HSE gives the point defect Se$_{\mathrm{O}}$ (next to 3 Ca and 3 Sr) in Ca$_2$O$_3$Sr (P$\bar{3}$m1) (1/12 substitution) a calculated largest gap near E$_F$ of 4.250 eV and a calculated occupied-unoccupied gap of 4.250 eV.
In the lab, undoped HfS2 (P-3m1) shows a band gap of 1.96 eV. DD-RSH-CAM predicts that Ge substituting for S in 1T-HfS2 (P-3m1) (5.56% Ge) has a calculated largest gap near E$_F$ of 0.381 eV and a calculated occupied-unoccupied gap of 0.000 eV.
In experiments on Lu2O3 (cubic, Ia-3), the band gap is 5.8 eV. HSE predicts that monoclinic Lu$_2$O$_3$ (C2/m) has a calculated largest gap near E$_F$ of 5.718 eV and a calculated occupied-unoccupied gap of 5.718 eV.
HSE predicts that the neutral point defect V$_{\mathrm{La}}$ in LaO$_3$Y (P$\bar{6}$m2) (30-atom simulation cell) has a calculated largest gap near E$_F$ of 3.000 eV, a calculated occupied-unoccupied gap of 0.000 eV, a net spin magnetisation per cell of 3 Bohr magnetons and a largest on-site spin moment of 0.328 Bohr magnetons.
HSE predicts that P substituting for O in ScOF (P41212) (1 in 16) has a calculated largest gap near E$_F$ of 2.162 eV, a calculated occupied-unoccupied gap of 2.162 eV, a net spin magnetisation per cell of 1 Bohr magnetons and a largest on-site spin moment of 0.483 Bohr magnetons.
DD-r²SCANH predicts that the point defect As$_{\mathrm{O}}$ in 2H-AlCuO$_2$ (P6$_3$/mmc) (1/16 substitution) has a calculated largest gap near E$_F$ of 1.114 eV, a calculated occupied-unoccupied gap of 0.000 eV, a net spin magnetisation per cell of 1 Bohr magnetons and a largest on-site spin moment of 0.243 Bohr magnetons.
HSE predicts that Al substituting for B in YbBO3 (R-3c) (1 in 8) (remark: 4f levels left out) has a calculated largest gap near E$_F$ of 6.875 eV and a calculated occupied-unoccupied gap of 6.875 eV.
GGA-PBEsol predicts that the point defect Bi$_{\mathrm{Se}}$ in AgLaSeTe (R$\bar{3}$m) (1/8 substitution) (remark: doubtful: the moment doesn't fit the electron count, so bands are partly filled on this k-mesh) has a calculated largest gap near E$_F$ of 0.387 eV and a calculated occupied-unoccupied gap of 0.000 eV.
PBEsol+D3(BJ) gives the neutral point defect V$_{\mathrm{N}}$ (site 4 of 4) in Mg$_3$N$_4$SnSr (Cm) (27-atom simulation cell) (remark: doubtful: the run may have ended in a false, metastable or unconverged electronic or spin state) a calculated largest gap near E$_F$ of 1.453 eV and a calculated occupied-unoccupied gap of 0.000 eV.
As measured, CdTe (P63mc) has a band gap of 1.47 eV (film, UV-Vis absorption). HSE06+SOC gives the point defect Fe$_{\mathrm{Cd}}$ in wurtzite CdTe (P6$_3$mc) (1/18 substitution) (remark: doubtful) a calculated largest gap near E$_F$ of 1.264 eV and a calculated occupied-unoccupied gap of 1.264 eV.
rVV10 predicts that the point defect Te$_{\mathrm{S}}$ (site 2 of 2) in S$_2$Si (P2$_1$/c) (1/24 substitution) has a calculated largest gap near E$_F$ of 2.203 eV and a calculated occupied-unoccupied gap of 2.203 eV.
HSE predicts that Ag$_3$O$_8$PdSc$_3$ (C2/m) has a calculated largest gap near E$_F$ of 2.212 eV and a calculated occupied-unoccupied gap of 2.212 eV.